LDA run on LiCuInS3 in Imm2, at 6 GPa finished: volume = 16.5 Å^3/atom
MACE-MPA-0 (machine-learned potential) run on tetragonal La₂CuGa in #123 finished: enthalpy of formation = -0.36 eV atom⁻¹
MACE-MPA-0 (machine-learned potential) run on rhombohedral LaNiO₃ finished: volume = 11.9 Å^3/atom [experiment: volume = 11.25 Å³/atom (diffraction)]
LAK run on Sc2AlBiO6 in R3, R3 order with 25% unlike pairs (remark: doubtful: it includes the strain energy of another functional's geometry) finished: E_rel (reference: R3 ordering, 100% unlike pairs) = -31.39 meV/atom
PBE run on wurtzite ZnTe in P63mc finished: second-order elastic constant C33 = 89.96 GPa, second-order elastic constant C44 = 18.59 GPa
PET-MAD-S 1.6 (machine-learned potential) run on tetragonal Ti₂HfCN₂ in #107 finished: bulk modulus = 244 GPa
r2SCAN+rVV10 run on Cd2AsBr in P3m1 finished: volume = 30.6 Å^3/atom
LDA run on MnCl2 in P-3m1 (remark: not the ground state) finished: volume = 20.6 Å^3/atom
PET-MAD-S 1.6 (machine-learned potential) run on hexagonal HfSiC₂ in #186 finished: bulk modulus = 161 GPa
r2SCAN run on SrAl2B2S7 in R32 finished: theoretical energy gap = 2.86 eV
PBE run on orthorhombic SrPbZr₂O₆ in #25 finished: lattice parameter along the a axis = 4.147 angstrom, b lattice parameter = 8.328 angstrom, c-axis length = 4.264 angstrom, crystal density = 6.465 g cm⁻³, ⟨d_NN⟩ = 2.155 angstrom
PBE run on tetragonal RuCuAl₄ in #129, (001) biaxial strain, ε = -1% finished: strain perpendicular to the (001) plane = 1.159 %
PET-OMAD-S+D3(BJ) (machine-learned potential) run on cubic SnC₇ in #215 finished: lowest optical-branch frequency at the BZ center (negative for an imaginary mode) = 312.3 cm^-1
PBEsol run on AgBiV2O7 in C2 finished: volume = 14.9 Å^3/atom
PET-OMat-S (machine-learned potential) run on cubic Ba₂TiPbO₆ in #225, (001) biaxial strain, ε = -2.4% finished: volume = 14.2 Å^3/atom
AM05 run on Fe7Sn4 in P-6m2 (remark: doubtful: it includes the strain energy of another functional's geometry) finished: enthalpy of formation = 0.20 eV atom⁻¹